At the EV93 level, CsMg3CdAs3 [Pmm2] shows a mean electronic dielectric constant ε∞ of 7.504 and a polarization-averaged long-wavelength refractive index of 2.739.
According to HSE, C14H14I6Sn [No. 9] (under 3 GPa) has a calculated bandgap of 1.0 eV.
According to SevenNet-l3i5 (machine-learned potential), LiAgSnN2 [P-4m2] has an E_f of 0.3 eV per atom.
At the r²SCAN level, AuHgSc [No. 123] shows a ρ_calc of 12.37 g/cc, a mean NN distance of 2.935 Å, an a-axis lattice constant of 3.630 Å, a c-axis length of 9.016 Å and an avg. NN distance at the Hg site (10 neighbors) of 2.999 Å.
At the GGA-PBEsol level, Al5As4InP2 [No. 156] shows an E_f of -0.4 eV per atom.
According to HSE, ScTiIr2 [P4/mmm] has a near-Fermi-level density of states (DOS, window half-width ≈ 0.2 eV) of 0.285 states/eV per atom and a mean Fermi speed of 7.351 10⁵ m/s.
At the MACE-MPA-0 (machine-learned potential) level, Ag3Au5Nb4 [No. 107] shows an E_f of -0.1 eV per atom.
According to r²SCAN, I6PbPd [No. 166] (+1.5% biaxial strain in (0001), no Poisson relaxation) has a mean NN distance of 2.802 Å, a d_min(I–first shell) of 2.740 Å and a maximum first-shell bond length around iodine of 2.740 Å.
At the r²SCAN+D3(BJ) level, Mo2ReSSe5 [Cm] shows a mean atomic volume of 20 Å³ per atom.
According to r²SCAN, BeMgSe2 [No. 156] has an E_f of -1.1 eV per atom.
At the Stillinger-Weber (force field) level, Hg4S2SeTe [No. 156] shows a mean atomic volume of 28 Å³ per atom.
At the MACE-MPA-0 (machine-learned potential) level, Ba4BiO6 [No. 167] (under biaxial strain of +2.4% in the (10-10) plane) shows a total energy per atom referenced to zero strain of 7.855 meV/atom and a mean in-plane stress σ∥ (positive = tensile) of 2.542 GPa.
In experiments on OSr (Fm-3m), the volume is 17.18 Å³/atom (diffraction). At the r²SCAN level, OSr [No. 194] shows a mean atomic volume of 20 Å³ per atom.
According to HSE, Ga2Al5P4As3 [R3m] has a calculated bandgap of 1.9 eV.
At the LDA level, quaternary Heusler CoCrFeGe [No. 216] (under biaxial strain of -1.6% in the (001) plane) shows a near-Fermi-level density of states (DOS, window half-width ≈ 0.2 eV) of 0.802 states/eV per atom, a mean Fermi speed of 1.287 10⁵ m/s, a spin polarization around the Fermi energy of 92.25 %, a largest local spin magnetic moment μ_spin of 1.573 μ_B, a magnetocrystalline anisotropy K per atom (K > 0 for an easy axis) of 0.033 meV/atom and an E_MCA/V (easy axis positive) of 0.486 MJ/m³.
According to HSE, Cd2Zn3STe4 [R3m] has a calculated bandgap of 1.1 eV.
At the r²SCAN level, RuSn2 [No. 140] (-2.4% [100] uniaxial strain, lateral dimensions fixed) shows a near-Fermi-level density of states (DOS, window half-width ≈ 0.2 eV) of 0.550 states/eV per atom, a total energy per atom referenced to zero strain of 8.641 meV/atom and a uniaxial normal stress (compression negative) of -5.902 GPa.
Experiment gives C16H10HgN4S4 (C2) a volume of 12.51 Å³/atom (105 K, diffraction). At the HSE06+D3 level, C16H10HgN4S4 [No. 5] shows a mean atomic volume of 13 Å³ per atom.
As measured, unstrained AgBi3S5 (C2/m) has a band gap of 0.6 eV (polycrystal, 295 K, diffuse reflectance absorption edge). According to HSE, pavonite (AgBi3S5) (under biaxial strain of +3% in the (100) plane) has a calculated minimum direct energy gap of 1.090 eV.
According to r²SCAN, CdZn7O8 [P3m1] (+1% biaxial strain in the (11-20) plane) has a mean atomic volume of 12 Å³ per atom.
At the r²SCAN level, Mo3Ti2 [No. 166] (constrained to the V2Mo3 lattice) shows a calculated bandgap of 0.0 eV.
According to AM05, BaO6SrZr2 [No. 44] has a conduction-band effective mass of 0.64 m_e.
At the r²SCAN level, ordered Hg0.4Zn0.6Te [No. 160] shows an E_f of -0.4 eV per atom.
According to r²SCAN+rVV10, C9H6CrO3 [No. 11] (under 3 GPa) has a calculated bandgap of 3.2 eV.